First-principles data

Task: estimate the DFT (PBE) result for Rb2NiTe2 (Immm).
Answer: a 3.910 Å, lattice parameter b 8.181 Å, lattice parameter c 10.91 Å, calculated density 4.614 g/cm^3, nearest-neighbor distance averaged over all atoms 3.014 Å and min. Rb–1NN distance 3.691 Å

Q: What does rSCAN give for TiWN2 (#156)?
A: The mean density of states in a window of roughly ±0.2 eV centred on EF is 0.173 states/eV per atom and the Fermi-surface average of vF is 2.816 10⁵ m/s.

Task: estimate the DFT (PBEsol) result for TaN (P63/mmc).
Answer: calculated density 15.47 g/cm^3, nearest-neighbor distance averaged over all atoms 2.198 Å, a 2.946 Å, lattice parameter c 5.568 Å and mean distance d_avg of the 6 nearest atoms from the Ta site 2.198 Å
Measurements on TaN (P63/mmc) find a = 3.048, c = 4.918 Å (diffraction). Measurements on TaN (phase not stated) find a density of 13.8 g/cm³ (given as specific gravity).

Q: What does DFT (PBE) give for AuCu3-type ScIn3?
A: The mean density of states in a window of roughly ±0.2 eV centred on EF is 0.524 states/eV per atom, the isotropic shear modulus μ (Hill approximation) is 21.90 GPa, the E_VRH is 58.08 GPa, the elastic modulus C11 is 86.76 GPa, the elastic modulus C12 is 40.12 GPa and the elastic modulus C44 is 21.00 GPa.

Q: What does DFT-LDA give for VGeSi (F222) (+1.6% biaxial strain in the (010) plane)?
A: The volume is 13 Å³/atom.

Q: What does DFT (PBE) give for PbSi2CGe2 (#156)?
A: The frequency of the lowest Γ-point optical mode (negative values denote imaginary frequencies) is 57.54 1/cm.

Q: What does HSE06 hybrid DFT give for VSnS4 (#10) (remark: not the ground state)?
A: The largest local magnetic moment (spin contribution) is 1.152 Bohr magnetons.

Q: What does DFT-LDA give for In2AsBi (#115)?
A: The formation enthalpy is 0.1 eV atom⁻¹.

Q: What does SevenNet-0 (machine-learned potential) give for O3-type sodium chromium disulfide (#166)?
A: The volume is 18 Å³/atom.
In the lab, NaCrS2 (R-3m) shows a volume of 17.77 Å³/atom (300 K, diffraction).

Task: estimate the r2SCAN+rVV10 result for rocksalt germanium monosulfide.
Answer: volume 19 Å³/atom
Measurements on GeS (Pnma) find a volume of 20.48 Å³/atom (diffraction).

Task: estimate the r2SCAN meta-GGA result for CsCl-type ScAl.
Answer: volume 19 Å³/atom

Task: estimate the PET-OMat-S (machine-learned potential) result for CuMgSe2 (#160) (+2% uniaxial strain along [0001]).
Answer: volume 24 Å³/atom

Task: estimate the DFT (PBE) result for Hf2GeSiO8 (#82) (+0.8% biaxial strain in the (001) plane).
Answer: computed Eg 4.4 eV

Task: estimate the DFT (PBEsol) result for Ge3Si (#31) (+1.5% uniaxial strain along [001]).
Answer: a 3.946 Å, lattice parameter b 6.515 Å, lattice parameter c 6.957 Å, calculated density 4.568 g/cm^3, nearest-neighbor distance averaged over all atoms 2.416 Å and min. Ge–1NN distance 2.415 Å

Task: estimate the MEAM (force field) result for hcp Pd (P63/mmc) (+6.75% shear strain between [1-100] and [0001]).
Answer: strain energy 8.396 meV/atom and shearing stress (τ) 2.728 GPa

Task: estimate the DFT (PBE) result for GeHf3O8 (#12).
Answer: calculated density 8.524 g/cm^3, nearest-neighbor distance averaged over all atoms 1.996 Å, a 9.481 Å, lattice parameter b 6.326 Å, lattice parameter c 4.782 Å and conventional unit-cell parameter β 90.22 °

Task: estimate the rev-vdW-DF2 result for protactinium nitride (#186).
Answer: mean density of states in a window of roughly ±0.2 eV centred on EF 1.286 states/eV per atom, Fermi-surface average of vF 1.911 10⁵ m/s and energy difference ΔE vs. the rock salt (B1) structure 564.4 meV/atom

Task: estimate the r2SCAN meta-GGA result for Zn2SnGeO6 (#146) (-0.75% biaxial strain in the (0001) plane).
Answer: CBM effective mass 0.22 m0

Task: estimate the DFT (PBE) result for CoPd3Cu2Sn6 (P-3m1) (on the lattice of CoAu3Cu2Sn6).
Answer: mean density of states in a window of roughly ±0.4 eV centred on EF 0.545 states/eV per atom

Task: estimate the GFN1-xTB (tight binding) result for TaW2MoSe8 (#156) (-1.2% biaxial strain in the (0001) plane).
Answer: volume 19 Å³/atom

Q: What does r2SCAN meta-GGA give for a 2D sheet of BiScSTe2 (+3% biaxial strain in its plane)?
A: The strain energy is 13.57 meV/atom and the average in-plane stress (tensile positive) is 2.398 N/m.

Task: estimate the rVV10 result for SnMo3Te8 (#6).
Answer: calculated density 7.070 g/cm^3, nearest-neighbor distance averaged over all atoms 2.826 Å, a 6.443 Å, lattice parameter b 3.617 Å, lattice parameter c 14.39 Å and conventional unit-cell parameter β 91.04 °

Q: What does SevenNet-l3i5 (machine-learned potential) give for ZrW2HfSi4 (#6) (remark: doubtful: it relaxed to a cell whose proportions differ from the given one's by over 8%)?
A: The volume is 16 Å³/atom.

Task: estimate the MS2 result for a 2D sheet of bismuth selenide.
Answer: EA 5.1 eV